Computed values

Compound	Space group	System	lab value	Functional	Volume [Å³ per atom]
HgTe	P42/mnm	+1.5% biaxial strain in the (001) plane	unstrained HgTe (F-43m): volume 33.70 Å³/atom (diffraction)	PBE0	37.7